Simulation summary

- Zn4RbAs3 in R-3m, #166: HSE06 calculated E_g 0.63 eV; vs observed: Zn4RbAs3 (P4/mmm): band gap = 0.58 eV (polycrystal, Arrhenius fit of intrinsic resistivity above 595 K)
- Cs2CaCoCl6 in Fm-3m: HSE06 calculated minimum direct band gap 4.58 eV
- Ga2Cu3Sr2 in C2/m, #12: r²SCAN reflectance at a wavelength of 450 nm 48 %, reflectance at a wavelength of 550 nm 55 %, reflectance at a wavelength of 633 nm 56 %, reflectance at a wavelength of 650 nm 56 %
- IrRb2O2F4 in C2/m, #12: r²SCAN shortest Ir–O distance 1.78 Å, shortest Ir–F distance 1.96 Å, shortest Rb–F distance 2.96 Å
- LuAgRb2F6 in Fm-3m, #225: r²SCAN electron band mass 0.53 mₑ
- In2Pd8V in C2/m, #12: r²SCAN heat of formation -0.38 eV atom⁻¹
- C10H10CoI in Cmcm, #63: r2SCAN+rVV10 ∂E_g/∂p -10.5 meV/GPa, calculated dE_g/d ln V 0.11 eV, calculated derivative of the smallest direct gap with respect to ln V 0.11 eV, bulk modulus of elasticity 11.0 GPa
- CaF2 in P-62m, #189: r2SCAN shifted to the HSE06 gap lowest photon energy with direct absorption coefficient α_dir ≥ 1 μm⁻¹ 9.40 eV, calculated blueshift of the absorption onset from the bandgap 0.04 eV, lowest photon energy with direct absorption coefficient α_dir ≥ 10 μm⁻¹ 10.83 eV, direct contribution to the absorption coefficient at 589 nm 0.00 per μm, photovoltaic efficiency limit of a 0.5 μm film from direct optical transitions 0.0 %